Calculated properties

Calculations on tetragonal cesium perrhenate in I41/amd, tetragonal with HSE06 yield a computed min. direct gap of 5.87 eV.
With HSE06, we obtain for bismuth tantalate in Pnna, orthorhombic a computed min. direct gap of 4.50 eV. Measurements on BiTaO4 (P-1) find a band gap of 2.77 eV (powder, UV-visible diffuse reflectance).
Calculations on NaLiWO4 in Cmcm with r2SCAN yield a computed min. direct gap of 5.56 eV.
Calculations on ZrNBr in Pmmn with HSE06 yield a computed min. direct gap of 2.86 eV.